DFT results

crystal; space group; system; measured; theory; remark; result
rhombohedral CaFe₂BiO₆; R3; moments aligned ferromagnetically; -; MS-B86bl; -; "density of states within about 0.2 eV of the Fermi level 0.333 states/eV per atom; spin polarisation near the Fermi level -25.66 %; largest spin moment on one atom 3.568 μB"
MnGe; P213; +2% biaxial strain in the (111) plane; unstrained MnGe (B20 cubic, P213): ordered moment 1.83 μB (for Mn, 10 K, neutron powder diffraction); DFT-LDA; -; "density of states within about 0.2 eV of the Fermi level 0.438 states/eV per atom; spin polarisation near the Fermi level -28.80 %; largest spin moment on one atom 2.306 μB"
monoclinic VReTe₄; Cm; at a pressure of 4 GPa; -; MVS; -; density of states within about 0.2 eV of the Fermi level 0.372 states/eV per atom
B2 cobalt monosilicide; -; -; -; r2SCAN meta-GGA; doubtful: the average over energy may be far from the value at the Fermi level itself, and can even change the other way; density of states within about 0.2 eV of the Fermi level 0.518 states/eV per atom
cubic RuAl₂; Fm3̄m; -; -; SCAN; -; "density of states within about 0.2 eV of the Fermi level 0.385 states/eV per atom; mean Fermi velocity 8.080 10⁵ m/s"
Ba2IrAl; R3m; -; -; WC; -; "density of states within about 0.2 eV of the Fermi level 0.994 states/eV per atom; mean Fermi velocity 2.355 10⁵ m/s"
La2PtP2; P63/mmc; -; -; GGA-PBEsol; -; density of states within about 0.2 eV of the Fermi level 0.331 states/eV per atom
rhombohedral W₅Al₂C₃; R3̄m; -1.5% isotropic strain within the (112̄0) plane; -; GGA-PBEsol; -; "density of states within about 0.2 eV of the Fermi level 0.606 states/eV per atom; energy relative to the unstrained cell 8.839 meV/atom; mean in-plane stress, positive in tension -6.908 GPa"
hexagonal HfNi₇; P6̄m2; under +1.2% shear between [11̄00] and [0001]; -; r2SCAN meta-GGA; -; "density of states within about 0.2 eV of the Fermi level 1.319 states/eV per atom; spin polarisation near the Fermi level -72.00 %; largest spin moment on one atom 0.661 μB"
tetragonal CoPt₂Cu; P4/mmm; -; -; r2SCAN+SOC; -; "density of states within about 0.2 eV of the Fermi level 0.681 states/eV per atom; largest spin moment on one atom 2.176 μB; largest orbital moment on one atom, in size 0.078 μB"
tetragonal SrAuO₂; P4/mmm; -; -; mBEEF; -; density of states within about 0.2 eV of the Fermi level 0.110 states/eV per atom
hexagonal MnPdP; P6̄2m; up-up-down spin configuration; -; HSE06 hybrid DFT; -; "density of states within about 0.2 eV of the Fermi level 0.365 states/eV per atom; spin polarisation near the Fermi level 10.43 %; largest spin moment on one atom 3.942 μB"
orthorhombic W₂MoCo₃; Pmm2; at a pressure of 6 GPa; -; r2SCAN+rVV10; -; density of states within about 0.2 eV of the Fermi level 1.046 states/eV per atom
hexagonal niobium monosulfide (NbS); P6̄m2; ε_[11̄00] = +0.75%, uniaxial; -; LDA (VWN); -; "density of states within about 0.2 eV of the Fermi level 0.630 states/eV per atom; mean Fermi velocity 5.573 10⁵ m/s"
LaZnIn; P63mc; -; -; GGA-PBEsol; -; density of states within about 0.2 eV of the Fermi level 0.175 states/eV per atom
tetragonal ZrAgGe₂; P4/nmm; -; -; BEEF-vdW; -; density of states within about 0.2 eV of the Fermi level 0.444 states/eV per atom